Formula  Symmetry  Theory  Remark  E_form [eV/atom]  lab value
SrCaO2  P-3m1  SCAN  doubtful: it includes the strain energy of another functional's geometry  -3.0  -
Mo2NbW5  Cmmm  optPBE-vdW  -  0.0  -
C4H6N4O3S2  P-1  r2SCAN+D4  -  -0.3  -
HgScAu  P63/mmc  LDA  doubtful: it includes the strain energy of another functional's geometry  -0.7  -
tetragonal yttrium pyrogermanate  -  OFR2  doubtful: it includes the strain energy of another functional's geometry  -2.7  -
ZnInPS  R3m  RPA@r2SCAN  doubtful: it includes the strain energy of another functional's geometry  -0.6  -
MnAl6Ge2  P-62m  r2SCAN+rVV10  -  0.0  -
RuCo3Ni4Ge4  P3m1  PBEsol  -  -0.2  -
ReMn2Ga  Fm-3m  PBEsol  -  -0.1  -
MgIn2O4  Cmce  mBEEF  doubtful: it includes the strain energy of another functional's geometry  -2.0  -
YSeH  P-6m2  r2SCAN  -  -1.7  -
Ca2CuInO3S  P4/nmm  HSE06  -  -1.9  -
EuPd  Cmcm  PBEsol  -  -0.7  -
Mo3GaC2  P63/mmc  r2SCAN+rVV10  doubtful: it includes the strain energy of another functional's geometry  -0.1  -
Co4AsP3O4  Cm  r2SCAN  -  -1.0  -
UCu2Ge2  I4/mmm  HSE06  doubtful: it includes the strain energy of another functional's geometry  -0.5  -
HfTi3Sn2  P3m1  PET-MAD-S 1.6 (machine-learned potential)  -  -0.4  -
Co6CuAu  P2/m  r2SCAN  -  0.2  -
Ag2CaBr4  C2/m  LAK  doubtful: it includes the strain energy of another functional's geometry  -1.4  -
InGa6Sb7  R3  PBEsol  -  -0.1  -
Ti2Ni4CdGa  P4/mmm  PET-OMat-S (machine-learned potential)  -  -0.2  -
LaAu4Al3  P4/mmm  TM  -  -0.5  -
CoPtCuAl5  P4mm  PBEsol  -  -0.4  -
lithium cobalt oxide  P63/mmc  AM05  -  -1.5  LiCoO2 (R-3m): formation enthalpy = -679.6 kJ/mol (powder, 300 K)